rVV10 predicts that Al2 B1 N3 (Amm2) has a ΔEf of -1.06 eV per atom.
r2SCAN meta-GGA predicts that Ge1 Sc2 Se2 Te2 (Imm2) (remark: doubtful: it includes the strain energy of another functional's geometry) has a ΔEf of -1.11 eV per atom.
DFT (PBEsol) predicts that Va_V⁰ in Cu3 Se4 V1 (P4̄3m) (32-atom host supercell) has a theoretical largest energy gap near the Fermi level of 0.482 eV and a theoretical gap between the highest occupied and lowest unoccupied levels of 0.000 eV.
rev-vdW-DF2 predicts that an isolated sheet of Ga1 S3 Sb3 Se1 Te2 (Cm) (2 monolayers) (remark: doubtful) has an EA of 5.78 eV.
DFT (PBE) gives the (010) surface of PtNiGe2 (Pmc21) (11.9 Å film) a DOS near EF (about ±0.2 eV) of 0.508 states/eV per atom.
DFT (PBEsol) predicts that Br1 I5 Rb2 Si1(1 0 0) (I4mm) (11.8 Å slab) has a surface energy γ of 0.09 J m⁻².
PET-OMat-S (machine-learned potential) predicts that a neutral K vacancy in K2Te (Fm-3m) (24-atom cell, K-rich) has a ΔEf of 2.00 eV.
PBE+D3(BJ) gives an isolated sheet of Mo1 S1 Se1 (Imm2) (2 monolayers) an EA of 4.08 eV.
PET-OMat-S (machine-learned potential) predicts that a neutral Pb-on-Ag antisite (6-fold site) in Ag5Pb2O6 (P-31m) (26-atom cell, from the pure elements) has a ΔEf of -0.10 eV.
PET-OMat-S (machine-learned potential) gives C4 Mo1 Zr3 (R3̄m) a ΔEf of -0.69 eV per atom.
MACE-MPA-0 (machine-learned potential) predicts that 2H-LiNbS₂(112̄0) (6.7 Å slab) has a surface energy γ of 1.19 J m⁻².
DFT (PBE) gives Si_Zr in monoclinic ZrO₂ (1 out of 8) (remark: doubtful) an energy of substitution of 3.95 eV.
DFT (PBEsol) gives Ga4Sb3As (P-43m) an atomic volume of 27.1 Å³ per atom.
DFT (PBEsol) gives Li4WO4 (I4/m) a ΔEf of -1.99 eV per atom.
revPBE predicts that C (Fd3̄m) has a bulk modulus of 434 GPa. Experiment gives C (Fd-3m) a bulk modulus of 443 GPa (diamond).
PBE+D3(BJ) predicts that an isolated sheet of ordered GaSe₀.₅S₀.₅ (R3m) (2 monolayers) has an electron effective mass of 0.18 m₀.